Computed values

## tetragonal palladium oxide in P4_2/mmc, at 15 GPa
DFT-HSE06 results
computed bandgap: 0.95 eV
experiment: PdO (P42/mmc) at ambient pressure: band gap 1.0 eV

## zinc-blende GaAs in F-43m, -1.5% uniaxial strain along [001]
Tersoff (force field) results
volume: 22.4 Å^3/atom
experiment: unstrained GaAs (F-43m): volume 22.59 Å³/atom (diffraction)

## Cu1 Ru1 Ti2 in P4/mmm
DFT-PBEsol results
ρ_calc: 7.698 g/cm³
avg. NN distance r_NN: 2.631 Å
unit-cell parameter a: 3.055 Å
lattice parameter c: 6.017 Å
mean distance between the titanium site and the 14 closest atoms: 2.807 Å

## 1T-platinum ditelluride
PET-OMAD-S (machine-learned potential) results
elastic tensor component C44: 20.36 GPa
polycrystalline Poisson's ratio ν (Hill average): 0.333
longitudinal acoustic velocity (polycrystalline average): 3.047 km/s
polycrystalline transverse sound velocity: 1.526 km/s
Debye characteristic temperature from elastic data: 175.6 K

## Al2 As1 B1 P2 in I-4m2
PET-OMAD-S (machine-learned potential) results
elastic tensor component C44: 57.91 GPa
polycrystalline Poisson's ratio ν (Hill average): 0.284
H_V (empirical estimate): 7.305 GPa
longitudinal acoustic velocity (polycrystalline average): 7.166 km/s
polycrystalline transverse sound velocity: 3.938 km/s
Debye characteristic temperature from elastic data: 499.7 K

## CsCl-type LiAg
DFT-PBE results
remark: doubtful
Fermi-surface average of v_F: 8.762 10⁵ m/s

## delafossite CuAlO2 in R-3m, at 4 GPa
DFT-PBEsol results
remark: without LO-TO splitting
maximum zone-center phonon frequency (no LO-TO splitting): 772 cm⁻¹
experiment: CuAlO2 (delafossite, R-3m) at ambient pressure: highest zone-centre phonon 767 cm⁻¹ (powder, Raman spectroscopy)

## TiTaCN in P3m1
PET-OMat-S (machine-learned potential) results
G_VRH: 108.7 GPa
VRH Young's modulus: 286.9 GPa
elastic tensor component C11: 479.0 GPa
elastic tensor component C12: 168.3 GPa
elastic tensor component C13: 146.2 GPa
elastic tensor component C33: 505.0 GPa

## beta-silicon carbide, +0.5% (001) biaxial strain
PET-MAD-S 1.6 (machine-learned potential) results
ΔE vs. the undeformed cell: 0.631 meV atom⁻¹
average of the two in-plane principal stresses (tension taken as positive): 1.939 GPa

## NaTl-type LiZn
PET-OMat-S (machine-learned potential) results
volume: 14.6 Å^3/atom
experiment: volume 15.14 Å³/atom (diffraction)

## hcp rhenium in P6_3/mmc, at 4 GPa
DFT-PBE results
average DOS within approximately ±0.2 eV of the Fermi level: 0.861 states/eV per atom
Fermi-surface average of v_F: 5.436 10⁵ m/s

## As1 Ga1 N1 Sb1 in Pmm2
DFT-PBE results
remark: doubtful: it includes the strain energy of another functional's geometry
enthalpy of formation: 0.27 eV atom⁻¹